1. Cu5Pt3Ni2 (P2/m): LDA (remark: doubtful) DOS near E_F (about ±0.2 eV) 1.012 states/eV per atom
2. MoReS4, 2D sheet, +3% in-plane biaxial strain: LDA vacuum work function 4.56 eV
3. Ni2GeSi (P21/m), at 5 GPa: GGA-PBEsol DOS near E_F (about ±0.2 eV) 0.275 states/eV per atom
4. InAlBi2 (Amm2): PW91 polycrystalline transverse sound velocity 1.639 km s⁻¹, Debye temperature from elastic constants 176.8 K
5. SnPtS2Se2 (P3m1), uniaxially strained by +2.4% along [1-100]: r2SCAN+D3(BJ) calculated electronic band gap 0.48 eV
6. Fe3Co3Pt2 (Pmmm), +1.5% uniaxial strain along [100]: GGA-PBEsol total magnetic moment per atom 1.76 Bohr magnetons per atom
7. SnSi6Ge7 (R3): SCAN orientationally averaged effective hole mass (harmonic average) 0.143 m0
8. Cu2InAlO4 (P-3m1): MACE-MPA-0 (machine-learned potential) K_0 130 GPa
9. MgGeN2 (P21/c), -1% biaxial strain in the (010) plane: RPBE electron band mass 0.24 m0
10. CaZnO2 (P-4m2): r2SCAN+rVV10 orientationally averaged effective hole mass (harmonic average) 3.156 m0
11. antiperovskite Co3GaN: GGA-PBEsol DOS near E_F (about ±0.2 eV) 0.676 states/eV per atom, near-E_F spin polarization -21.24 %, G_VRH 107.5 GPa, Hill-averaged Young's modulus 280.9 GPa, C11 432.3 GPa, C12 146.4 GPa
12. AgPb (Pm-3m): vdW-DF-C09 Poisson's ratio (Voigt–Reuss–Hill average) 0.423
13. CuCo2Te4 (Fd-3m): MACE-MPA-0 (machine-learned potential) (remark: without LO-TO splitting) maximum zone-center phonon frequency (no LO-TO splitting) 248 cm⁻¹
14. NiIn4 (I4/mmm): r²SCAN DOS near E_F (about ±0.2 eV) 0.428 states/eV per atom
15. CsPtNiF5 (Imma): PBE+U unit-cell edge length a 6.739 Å, length of lattice vector b 7.577 Å, c-axis length 10.69 Å
16. rock-salt scandium nitride (Fm-3m), uniaxially strained by +1.5% along [001]: PET-MAD-S 1.6 (machine-learned potential) mean atomic volume 11.3 Å³/atom; vs experiment: unstrained ScN (Fm-3m): volume 10.94 Å³/atom (diffraction)